Calculated properties

PBE+U run on AgMnPO4 (No. 2) finished: length of lattice vector a = 5.983 angstrom, b = 6.654 angstrom, unit cell dimension c = 9.813 angstrom [experiment: a = 5.695 Å (single crystal, single-crystal X-ray diffraction, on the paper's own axes)]
GFN1-xTB (tight binding) run on SiC (No. 187), +2% strain applied along the [1-100] axis finished: electron effective mass m* = 0.85 m₀ [experiment: unstrained SiC (6H, P63mc): electron mass = 0.69 m_e]
r²SCAN+D3(BJ) run on Bi3SbSe6 (No. 166) finished: calculated direct gap Eg,dir = 0.239 eV
GGA-PBEsol run on La2AlInGeSi (No. 44), -1.5% strain applied along the [100] axis finished: density of electronic states g(E) within roughly 0.2 eV on either side of the Fermi level = 0.290 states/eV per atom, energy difference ΔE with respect to the unstrained lattice = 1.410 meV/atom, longitudinal stress in uniaxial tension (+) or compression (−) = -1.133 GPa
rigid-ion Morse (force field) run on CaSrSn2O6 (No. 123) finished: mean atomic volume = 13.2 Å³ per atom
r²SCAN run on FeHf2NbO8 (Cmm2) (remark: doubtful) finished: hole conductivity effective mass (directional harmonic mean) = 1.612 m₀
GLLB-SC run on MgZn3O4 (No. 6), under biaxial strain of +1.5% in the (010) plane finished: electron effective mass m* = 0.30 m₀
r²SCAN+rVV10 run on MnS2 (No. 227), in the ferromagnetic phase finished: total magnetic moment per atom = 0.99 μB per atom
rev-vdW-DF2 run on Al3B5As8 (No. 6), at a pressure of 6 GPa finished: length of lattice vector a = 8.346 angstrom, b = 3.421 angstrom, unit cell dimension c = 8.795 angstrom, volumetric mass density = 4.862 g/cm^3, average nearest-neighbour interatomic distance = 2.051 angstrom, smallest first-neighbour distance of boron = 1.707 angstrom
PBE+D3(BJ) run on Na2H2PCl (No. 6) finished: volumetric mass density = 1.949 g/cm^3, average nearest-neighbour interatomic distance = 2.086 angstrom, length of lattice vector a = 3.653 angstrom, b = 3.513 angstrom, unit cell dimension c = 7.607 angstrom, β angle of the conventional unit cell = 93.23 °
GGA-PBE run on Pb5Hf4ZrO15 (No. 35) finished: longest Zr–X distance (X = first-shell neighbor) = 2.264 angstrom
PBE0@PBE run on InAl2Sb3 (No. 119) finished: calculated energy band gap = 2.06 eV
LDA run on MgCdZnO3 (No. 156), under biaxial strain of +1% in the (11-20) plane finished: hole conductivity effective mass (directional harmonic mean) = 1.125 m₀, energy difference ΔE with respect to the unstrained lattice = 1.920 meV/atom, mean in-plane stress (negative in compression) = 2.896 GPa
GGA-PBEsol run on TaVN2 (No. 187), P-6m2 ordering, 33% unlike pairs finished: density of electronic states g(E) within roughly 0.4 eV on either side of the Fermi level = 0.554 states/eV per atom, energy relative to the ordered P3m1 structure = 15.05 meV/atom
GGA-PBEsol run on CaCdZnO3 (P3m1), -3% biaxial strain in the (0001) plane finished: energy difference ΔE with respect to the unstrained lattice = 11.25 meV/atom, mean in-plane stress (negative in compression) = -3.951 GPa
SCAN run on InSc3O6 (No. 8) (remark: doubtful: it includes the strain energy of another functional's geometry) finished: ΔEf = -3.25 eV atom⁻¹
PBE+U run on double perovskite Sr2CoTeO6 finished: maximum atom-resolved spin moment = 2.710 μB [experiment: ordered moment = 2.25 μB (for Co, 4 K, neutron powder diffraction)]
rSCAN run on Sn3PbO4, sheet, -0.8% uniaxial strain in its plane, at right angles to a shortest lattice vector finished: calculated energy band gap = 3.02 eV
PET-OMAD-S (machine-learned potential) run on zincblende CdSe, at a pressure of 2 GPa finished: mean atomic volume = 27.2 Å³ per atom [experiment: CdSe (P63mc) at ambient pressure: volume = 28.05 Å³/atom (diffraction)]
TPSS run on Ni3Pt (No. 221), with the lattice vectors of Ni3Fe (remark: doubtful) finished: total magnetic moment per atom = 0.50 μB per atom [experiment: unstrained Ni3Pt (Cu3Au type (L1_2), ordered, Pm-3m): saturation moment per atom = 0.38 μB (annealed, ordered; extrapolated to 0 K)]
GGA-PBEsol run on cubic InN, +1% strain applied along the [111] axis finished: calculated energy band gap = 0.00 eV [experiment: unstrained InN (zincblende, F-43m): band gap = 0.61 eV (direct)]
GW (G0W0 from PBE) run on Cd2SeTe (No. 156), at a pressure of 8 GPa finished: calculated energy band gap = 1.08 eV
GGA-PBEsol run on ZrNBr, two-dimensional crystal, with the lattice vectors of ZrNCl finished: average nearest-neighbour interatomic distance = 2.363 angstrom, thickness between the outermost atoms = 6.556 angstrom, Br-site bond length averaged over the 6 nearest neighbours = 3.019 angstrom
AM05 run on Ga2TeS (No. 123), at a pressure of 1 GPa finished: calculated energy band gap = 0.00 eV
GGA-PBEsol run on HfSnS4 (No. 65), under biaxial strain of -2.4% in the (001) plane finished: mean atomic volume = 21.9 Å³ per atom
GGA-PBEsol run on CuAuZn2Ge2 (No. 160) finished: length of lattice vector a = 4.136 angstrom, unit cell dimension c = 20.64 angstrom, volumetric mass density = 8.742 g/cm^3, average nearest-neighbour interatomic distance = 2.481 angstrom, smallest first-neighbour distance of germanium = 2.422 angstrom, longest Ge–X distance (X = first-shell neighbor) = 3.130 angstrom
LDA run on Ti2CS2 (No. 139) finished: density of electronic states g(E) within roughly 0.2 eV on either side of the Fermi level = 0.316 states/eV per atom
GGA-PBE run on In2Al2As2SbP (No. 6), under biaxial strain of +1% in the (100) plane finished: energy difference ΔE with respect to the unstrained lattice = 1.375 meV/atom, mean in-plane stress (negative in compression) = 0.809 GPa
r²SCAN run on ThNi2 (No. 227) finished: incompressibility = 140 GPa
PBE0 run on MgGeTe3 (Pm), -2.4% biaxial strain in the (001) plane (remark: doubtful: the step to a band edge, which was taken from another method's bands, may not hold here) finished: calculated energy band gap = 1.37 eV
PET-OMAD-S (machine-learned potential) run on LiGe2C4 (No. 38) (remark: doubtful: it relaxed to a cell whose proportions differ from the given one's by over 8%) finished: ΔEf = 0.59 eV atom⁻¹
GGA-PBE run on beta-Ge3N4 (P63/m) (remark: doubtful) finished: hole conductivity effective mass (directional harmonic mean) = 6.290 m₀